{"compound": "CaNi3Cu2", "space_group": "Cmmm", "method": "r2SCAN", "lattice parameter a [angstrom]": 4.911, "b lattice parameter [angstrom]": 8.515, "unit-cell edge length c [angstrom]": 3.956, "ρ [g/cc]": 6.891, "average distance from each atom to its closest neighbor [angstrom]": 2.501, "Cu–neighbour distance averaged over the 6 closest atoms [angstrom]": 2.434}
{"compound": "Mn-Fe-Ni-Ga compound MnFeNiGa", "space_group": "F-43m, cubic", "system": "(110) facet, 8.0 Å film", "method": "HSE06", "mean density of states in a window of roughly ±0.2 eV centred on EF [states/eV per atom]": 0.142, "spin polarization near the Fermi level [%]": 86.92, "max. atomic spin moment ms [μB]": 4.024}
{"compound": "Mg-Ru-Ga compound MgRuGa", "system": "film with its surfaces parallel to the (110) planes, about 14 Å thick, with In for the outermost Ga", "method": "PBEsol", "mean density of states in a window of roughly ±0.2 eV centred on EF [states/eV per atom]": 0.645}
{"compound": "Ca-Mg-Sc compound Ca3Mg4Sc", "space_group": "P4/mmm, tetragonal", "system": "(110) facet, 13.4 Å film", "method": "PBEsol", "mean density of states in a window of roughly ±0.2 eV centred on EF [states/eV per atom]": 1.052}
{"compound": "BaMgAsH", "space_group": "P3m1", "system": "(11-20) surface, 9.0 Å film", "method": "HSE06", "calculated direct band gap [eV]": 2.592}
{"compound": "HFeO2", "space_group": "P1, triclinic", "system": "Co_Fe center (site 2 of 2), 1 in 16", "method": "r2SCAN+rVV10", "lattice parameter a [angstrom]": 3.081, "b lattice parameter [angstrom]": 3.800, "unit-cell edge length c [angstrom]": 6.390, "average distance from the dopant site to its 6 nearest neighbors [angstrom]": 2.016, "per-atom volume change ΔV/V0 [%]": -0.249}
{"compound": "Co2Se3 (cobalt(III) selenide)", "space_group": "R-3c, rhombohedral", "system": "(0001) facet, 7.7 Å film", "method": "MS-PBEl", "remark": "doubtful: it includes the strain energy of another functional's geometry", "surface formation energy [J/m²]": 0.15}
{"compound": "TiCoGe2 (titanium cobalt germanide)", "space_group": "P4/nmm, tetragonal", "method": "PBEsol", "bulk elastic modulus [GPa]": 141}
{"compound": "La2FeSnO6 (lanthanum iron tin oxide)", "space_group": "R-3, rhombohedral", "method": "r2SCAN+rVV10", "remark": "not the ground state", "max. atomic spin moment ms [μB]": 3.543}
{"compound": "Ca-Mg-La compound CaMgLa2", "space_group": "P4mm, tetragonal", "system": "(110) facet, 13.0 Å film", "method": "LDA", "work function φ [eV]": 2.98}
{"compound": "Al3B5N5P3", "space_group": "Cm, monoclinic", "method": "r2SCAN+D3(BJ)-ATM", "enthalpy of formation [eV per atom]": -0.66}
{"compound": "Ni2AuSn2Sb2 (nickel gold tin antimonide)", "space_group": "R-3m, rhombohedral", "system": "(10-11) facet, 11.0 Å film", "method": "PBEsol", "work function φ [eV]": 4.34}
{"compound": "SrAuF4 (strontium gold fluoride)", "space_group": "I4/mcm, tetragonal", "system": "neutral Au_i center, 24-atom cell", "method": "optB88-vdW", "mean density of states in a window of roughly ±0.4 eV centred on EF [states/eV per atom]": 0.302}
{"compound": "Sr2InTaO6", "space_group": "C2/m", "system": "S substituting for O (3-fold site), 1 in 24", "method": "HSE06", "calculated maximum bandgap in the neighbourhood of the Fermi energy [eV]": 4.771, "calculated energy gap between occupied and unoccupied states [eV]": 4.771, "observed": "undoped Sr2InTaO6 (P21/c): band gap 3.84 eV (powder, diffuse reflectance)"}
{"compound": "Ti2VO5 (titanium vanadium oxide)", "space_group": "C2/c, monoclinic", "system": "Pb_Ti center, 1 in 8", "method": "r2SCAN", "substitutional energy [eV]": 6.02}
{"compound": "B1 sodium hydride", "system": "(001) facet, 7.2 Å film", "method": "LDA", "conduction band minimum below the vacuum level [eV]": 1.19}